Computed values

| Formula | Space group | Functional | Volume per atom [Å³/atom] | measured |
|---|---|---|---|---|
| MgCdTi2O6 | R3 | DFT-r2SCAN | 11 | - |
| Cu2MgSnTe4 | I-42m | DFT-PBEsol | 29 | - |
| InF3 | R-3c | DFT-r2SCAN | 15 | volume 15.19 Å³/atom (diffraction) |
| KYMnWO6 | P21 | r2SCAN+U | 13 | - |
| BaIn2Te2S2 | C2 | r2SCAN+rVV10 | 33 | - |
| orthorhombic perovskite ScVO3 | - | DFT-HSE06 | 10 | - |
| AgMg2InSe4 | Cm | r2SCAN+rVV10 | 27 | - |
| La12Co6Cu | Im-3 | DFT-r2SCAN | 27 | - |
| argyrodite Li6O(PO4)Cl | - | DFT-r2SCAN | 11 | - |
| AgInI4 | P2/c | r2SCAN+rVV10 | 36 | - |
| double perovskite barium indium niobate | - | r2SCAN+rVV10 | 14 | - |
| D03 FeCo3 | - | DFT-r2SCAN | 11 | - |
| Mg2Cr3O8 | P63mc | DFT-HSE06 | 10 | - |
| half-Heusler TiCoSb | F-43m | DFT-r2SCAN | 17 | - |
| Ca2Si5N8 | Cc | DFT-r2SCAN | 12 | - |
| MnBe3 | P4/mmm | DFT-r2SCAN | 9 | - |
| NaCu3Ni4O12 | Im-3 | DFT-r2SCAN | 9 | - |
| TiNb5C4 | R-3m | DFT-r2SCAN | 13 | - |
| Li2(BF4)F | I41/amd | r2SCAN+rVV10 | 10 | - |
| NaAu3O4 | C2/m | DFT-r2SCAN | 15 | - |
| anti-bixbyite trizinc dinitride | - | r2SCANh | 11 | - |
| BaMnF6 | R-3m | r2SCAN+U | 14 | - |
| FeCo | R-3m | DFT-r2SCAN | 12 | FeCo (Pm-3m): volume 11.66 Å³/atom (diffraction) |
| P4O7Se | P21/c | HSE06+D3 | 16 | - |
| Ti6O2N | P-31m | DFT-r2SCAN | 12 | - |
| half-Heusler YNiBi | F-43m | DFT-r2SCAN | 22 | - |
| ScPt2In | Fm-3m | r2SCAN+rVV10 | 17 | - |
| Ti3PtN | Pm-3m | DFT-r2SCAN | 14 | - |
| γ-FeO(OH) | Cmc21 | r2SCAN+U+rVV10 | 9 | volume 9.32 Å³/atom (diffraction) |
| Sr2Nb2O7 | Cmc21 | DFT-r2SCAN | 14 | volume 13.58 Å³/atom (diffraction) |
| pyrochlore scandium pyrosilicate | Fd-3m | DFT-HSE06 | 9 | Sc2Si2O7 (C2/m): volume 11.47 Å³/atom (diffraction) |
| PrCo4As12 | Im-3 | DFT-r2SCAN | 17 | - |